crystal & symmetry & system & functional & result & experimental value \\
\hline
Co7Cu3 & Amm2 & +1% uniaxial strain along [010] & MEAM (force field) & energy relative to the unstrained cell 0.740 meV/atom; uniaxial stress, positive in tension 2.051 GPa & - \\
Ge2SSe & Pmc21, No. 26 & - & PBE0@PBE & calculated smallest direct gap 2.320 eV & Ge2SSe (alloy, Pnma): smallest direct gap 1.38 eV (polarised absorption and photoreflectance) \\